Computed values

Formula & Symmetry & System & Theory & Atomic volume [Å^3/atom] & experiment \\
\hline
PdCuNiSn intermetallic & Pmm2 & - & PET-OMat-S (machine-learned potential) & 14.7 & - \\
InGaO3 & R-3 & +1% biaxial strain in the (0001) plane & PBEsol & 11.3 & unstrained InGaO3 (P63/mmc): volume = 11.42 Å³/atom (diffraction) \\
Cs₂NaVO₄ (cesium sodium vanadium oxide) & P2₁/m & - & PBE+U & 20.5 & volume = 20.14 Å³/atom (diffraction) \\
Rb₂PbCdCl₆ (rubidium lead cadmium chloride) & P4/mmm & - & AM05 & 33.0 & - \\
zinc-blende Si₀.₅Ge₀.₅ & - & - & r2SCAN+rVV10 & 21.3 & - \\
ordered W₀.₅Mo₀.₅O₃ & Amm2 & +1% biaxial strain in the (001) plane & PBEsol & 14.1 & - \\
HfSi2 & P6/mmm & - & PBEsol & 16.0 & HfSi2 (Cmcm): volume = 16.23 Å³/atom (diffraction) \\
Nd₃Fe₆Bi₂Sb₃ (neodymium iron bismuth antimonide) & Pmmn & - & PBE & 21.2 & - \\
wurtzite GaAs & - & - & PBE+D3(BJ) & 23.2 & GaAs (F-43m): volume = 22.59 Å³/atom (diffraction) \\
NaBaCrO3 & Cmce & - & PBE+U & 18.0 & - \\
ZrHfS₂Se₂ & P3̄m1 & +2% biaxial strain in the (0001) plane & PBE+D3(BJ) & 23.7 & - \\
Cu₂ZnO₄ (copper zinc oxide) & I4₁/amd & -1% biaxial strain in the (100) plane & MACE-MPA-0+D3(BJ) (machine-learned potential) & 11.1 & - \\
ScGaN2 & P4/mmm & - & PBEsol & 10.5 & - \\
ZrSiO & P4/nmm & - & PBEsol & 13.0 & - \\
NbGaS₂Se₂ & Pm & - & PBE+D3(BJ) & 21.5 & - \\
HfMoN₂ (hafnium molybdenum nitride) & P6̄m2 & - & TPSS & 12.7 & - \\
GaN (gallium nitride) & P6̄m2 & - & GFN1-xTB (tight binding) & 11.7 & GaN (P63mc): volume = 11.52 Å³/atom (diffraction) \\
Pb6SSe2Te3 & C2 & +1.6% biaxial strain in the (100) plane & PBE & 33.0 & - \\
Ge2SiN4 & I-42d & -1.5% biaxial strain in the (100) plane & PBEsol & 10.6 & - \\
ZrOS & P3m1 & - & rev-vdW-DF2 & 17.1 & ZrOS (P213): volume = 15.40 Å³/atom (diffraction) \\
ordered Sn₀.₃₇₅Si₀.₁₂₅Ge₀.₅ & P3m1 & +1.5% biaxial strain in the (0001) plane & GFN1-xTB (tight binding) & 27.5 & - \\
Hf₂GeSiO₈ & Cmm2 & - & PBE & 10.7 & - \\
FePtNi₂ intermetallic & R3̄m & - & EAM (force field) & 11.9 & - \\
LaSc₂FeO₆ (lanthanum scandium iron oxide) & R3 & - & PBEsol & 12.2 & - \\
Fe3GeS4O & P-6m2 & +2.4% biaxial strain in the (0001) plane & MACE-MPA-0 (machine-learned potential) & 18.4 & - \\
NaAsSeTe & P3m1 & - & AM05 & 34.4 & - \\
In2YAlN4 & P3m1 & +0.75% biaxial strain in the (0001) plane & PBE & 15.4 & - \\
In5Ga3Se5S3 & Pm & +3% biaxial strain in the (001) plane & PBE+D3 & 28.2 & - \\
Nd₂CuO₄ (neodymium copper oxide) & I4/mmm & -0.75% uniaxial strain along [001] & LDA & 12.3 & unstrained Nd2CuO4 (I4/mmm): volume = 13.53 Å³/atom (diffraction) \\
GeSb₂S₄ & R3̄m & -0.5% biaxial strain in the (0001) plane & LDA & 20.9 & - \\
ZrTi3NbN5 & I4mm & - & PET-OMat-S (machine-learned potential) & 10.5 & - \\
SnZrSSe₃ & P3m1 & - & PBE+D3(BJ) & 24.4 & - \\